Calculated properties

Calculations on a (100)-oriented surface of TaVMo intermetallic in P4/nmm, no. 129 (4.7 Å thin film) with DFT-HSE06 yield a calculated bandgap energy of 0.00 eV. With DFT-HSE06, we obtain for a (100)-oriented surface of YNiGe₃ (yttrium nickel germanide) in Cmmm, no. 65 (8.1 Å thin film) a calculated bandgap energy of 0.00 eV. Experiment gives bulk YNiGe3 (Cmmm) a band gap of 0 eV (a metal, no gap). Calculations on a (101)-oriented surface of Ca₄PtAu intermetallic in P4/mmm, no. 123 (4.0 Å thin film) with DFT-r2SCAN yield a calculated bandgap energy of 0.00 eV. With DFT (LDA), we obtain for In₄GaN₅ (indium gallium nitride) in Imm2, no. 44 a calculated bandgap energy of 0.00 eV. Experimentally, Ga0.2In0.8N (alloy, P63mc) has a band gap of 0.98 eV (film, 10 K, photoluminescence). With B3PW91, we obtain for ZnAlGaSe₄ (zinc aluminum gallium selenide) in Imma, no. 74 a calculated bandgap energy of 1.80 eV. Calculations on SrW₂S₆ (strontium tungsten sulfide) in C2/m, no. 12 with r²SCAN0 yield a calculated bandgap energy of 2.12 eV. With DFT-HSE06, we obtain for CoAu₂Zn₅ intermetallic in I4/mmm, no. 139 a calculated bandgap energy of 0.00 eV. With DFT-HSE06, we obtain for NaAcTe₂ (sodium actinium telluride) in R3̄m, no. 166 a calculated bandgap energy of 2.36 eV. Calculations on Ni₄Si (nickel silicide) in I4/m, no. 87 with WC yield a calculated bandgap energy of 0.00 eV. With DFT-HSE06, we obtain for a (101)-oriented surface of Ti₅MnRh₄ intermetallic in P4/mmm, no. 123 (5.8 Å thin film) a calculated bandgap energy of 0.00 eV. With DFT-HSE06, we obtain for a (110)-oriented surface of La₄As₂TeS in Imma, no. 74 (9.2 Å thin film) a calculated bandgap energy of 0.00 eV. With DFT-HSE06, we obtain for the (100) surface of Ti3CN2 in P4/nmm (7.5 Å film) a calculated bandgap energy of 0.00 eV. Calculations on FeRh₂Al₃ intermetallic in P4/mmm, no. 123 with DFT-HSE06 yield a calculated bandgap energy of 0.00 eV. Calculations on a (100)-oriented surface of TiB (titanium monoboride) in Cmcm, no. 63 (4.9 Å thin film) with rMS-RPBEl yield a calculated bandgap energy of 0.00 eV. In experiments on bulk TiB (Pnma), the band gap is 0 eV (a metal, no gap). With DFT (LDA), we obtain for BaAg₂Ge₂ (barium silver germanide) in I4/mmm, no. 139 a calculated bandgap energy of 0.00 eV. Calculations on a (112̄0)-oriented surface of LaPdAs (lanthanum palladium arsenide) in P6₃/mmc, no. 194 (4.4 Å thin film) with DFT-HSE06 yield a calculated bandgap energy of 1.23 eV. Calculations on Sr₂CaCu₃O₆ (strontium calcium copper oxide) in C2/m, no. 12 with HSE12s+SOC yield a calculated bandgap energy of 0.00 eV. Calculations on SrMgPt₂Zn intermetallic in I4̄m2, no. 119 with DFT-HSE06 yield a calculated bandgap energy of 0.00 eV. Calculations on a 2D form of HfTaSe (hafnium tantalum selenide) in P4/nmm, no. 129 (2 layers thick) with HSE06+D3(BJ) yield a calculated bandgap energy of 0.00 eV. Calculations on a (001)-oriented surface of InAl₈ intermetallic in I4/mmm, no. 139 (4.0 Å thin film) with DFT-r2SCAN yield a calculated bandgap energy of 0.00 eV. Calculations on a (010)-oriented surface of Sc₄N₂Se₃ in C2/m, no. 12 (3.7 Å thin film) with DFT-PBEsol yield a calculated bandgap energy of 2.50 eV. With DFT-HSE06, we obtain for the (110) surface of ScAgCuIn in F-43m (6.9 Å film) a calculated bandgap energy of 0.00 eV. With PBEsol+DMFT, we obtain for a (110)-oriented surface of Fe₂Pd₃Au intermetallic in P4/mmm, no. 123 (3.9 Å thin film) a calculated bandgap energy of 0.00 eV. With DFT (LDA), we obtain for LiSrMgSiN3 in C2/m a calculated bandgap energy of 2.98 eV.